First-principles data

Calculations on La₂MoO₆ in I4₁/acd with HSE06 yield a theoretical direct band gap of 4.14 eV. Experiment gives it an optical gap of 3.65 eV (at an unstated temperature, by reflection spectroscopy, on a powder). Calculations on NdSe2 in P21/c with r²SCAN+rVV10 (remark: 4f moments left out) yield a magnetic moment of 0.00 μB/atom.